First-principles data

* YScIn2N4 in Pm, under biaxial strain of +3% in the (001) plane, other dimensions fixed: PET-OMAD-S (machine-learned potential) energy relative to the unstrained cell 28.42 meV/atom, mean in-plane stress, positive in tension 11.33 GPa
* BiFeO3 in R3c, (0001) biaxial strain, ε = +1.5%: LDA+U (remark: not the ground state) largest spin moment on one atom 4.144 μB; vs measured: BiFeO3 (R3c): ordered moment = 3.9 μB (for Fe, give or take 0.2, including the spin that spreads onto neighbouring oxygen, at 5 K, by inelastic neutron scattering, on a single crystal)